- SrO (space group Pm-3m), at 15 GPa: r²SCANh calculated minimum direct band gap 4.052 eV; vs lab value: SrO (NaCl type, Fm-3m) at ambient pressure: smallest direct gap = 5.79 eV (single crystal, 2 K, direct gap at X point)
- gamma-Si3N4 (space group Fd-3m): revTPSS calculated minimum direct band gap 3.411 eV; vs lab value: band gap = 4.8 eV (c (cubic))
- chalcopyrite CuGaS₂, under uniaxial strain of -1% in the [110] direction: GGA-PBEsol calculated minimum direct band gap 0.733 eV; vs lab value: unstrained CuGaS2 (chalcopyrite, I-42d): band gap = 2.4 eV
- KAgC2N2 (space group R-3m), -3% uniaxial strain along [1-100]: DD-RSH-CAM calculated minimum direct band gap 7.189 eV
- C₅H₅BrClN (space group No. 29), pressure: 1 GPa: HSE06+D3(BJ) calculated minimum direct band gap 4.034 eV
- CaY₂O₄ (calcium yttrium oxide) (space group No. 227): HSE06 hybrid DFT calculated minimum direct band gap 5.931 eV, modulus of rigidity (Hill average) 51.90 GPa, polycrystalline Young's modulus (Hill) 136.1 GPa, elastic tensor component C11 169.7 GPa, elastic tensor component C12 95.56 GPa, elastic tensor component C44 65.00 GPa
- GeSiC (space group No. 119), (001) plane strained biaxially by +1.5%: HSE06 hybrid DFT (remark: doubtful) calculated minimum direct band gap 0.609 eV
- Ba₂AlTaO₆ (barium aluminum tantalum oxide) (space group No. 225): DD-r²SCANH calculated minimum direct band gap 5.962 eV